{"compound": "(001) Ir1 P1 Te1 surface", "space_group": "#14", "system": "9.1 Å thick", "method": "DFT (LDA)", "calculated band gap [eV]": 0.00}
{"compound": "(100) Pt1 Si2 Ti1 surface", "space_group": "#31", "system": "6.0 Å thick", "method": "DFT-HSE06", "calculated band gap [eV]": 0.00}
{"compound": "Mg3Ir2RhGa3", "space_group": "P-62m", "system": "(10-10) surface, 6.3 Å film", "method": "DFT (LDA)", "calculated band gap [eV]": 0.00}
{"compound": "SrPd4Si2", "space_group": "P42/mnm", "system": "(001) surface, 7.5 Å film", "method": "DFT (LDA)", "calculated band gap [eV]": 0.00}
{"compound": "(010) K1 O6 Pb2 Ru1 surface", "space_group": "#14", "system": "9.4 Å thick", "method": "DFT-HSE06", "calculated band gap [eV]": 0.00}
{"compound": "C2 In1 Sn1 Ti4", "space_group": "#187", "method": "DFT-HSE06", "calculated band gap [eV]": 0.00}
{"compound": "(11-20) Mg6 Pd2 Zn1 surface", "space_group": "#164", "system": "6.9 Å thick", "method": "HISS", "calculated band gap [eV]": 0.00}
{"compound": "Bi2Te2S", "space_group": "C2/m", "method": "B3LYP", "calculated band gap [eV]": 0.99, "experimental value": "Bi2Te2S (R-3m): band gap 0.22 eV (polycrystal, from the Seebeck coefficient against temperature)"}
{"compound": "(010) orthorhombic perovskite bismuth indate surface", "space_group": "#33", "system": "8.4 Å thick", "method": "DFT-HSE06", "calculated band gap [eV]": 3.77}
{"compound": "(101) Ge1 Sb2 Ti5 surface", "space_group": "#140", "system": "9.2 Å thick", "method": "DFT (LDA)", "calculated band gap [eV]": 0.00}
{"compound": "(110) Hf1 Mo1 O4 surface", "space_group": "#141", "system": "3.5 Å thick", "method": "PBEsol+DMFT", "calculated band gap [eV]": 0.98}
{"compound": "(11-20) C2 Hf2 N1 Ta1 surface", "space_group": "#156", "system": "4.8 Å thick", "method": "HSE12s", "calculated band gap [eV]": 0.00}
{"compound": "Pb2HgS3", "space_group": "C2/m", "system": "(001) surface, 12.0 Å film", "method": "DFT-HSE06", "calculated band gap [eV]": 1.58}
{"compound": "(010) Ni5 Si1 surface", "space_group": "#59", "system": "10.9 Å thick", "method": "DFT-HSE06", "calculated band gap [eV]": 0.00}
{"compound": "Pd1 Pt3", "space_group": "#194", "method": "HISS", "calculated band gap [eV]": 0.00}
{"compound": "Mn4GaAl", "space_group": "Cmmm", "system": "(100) surface, 5.8 Å film", "method": "HISS", "calculated band gap [eV]": 0.00}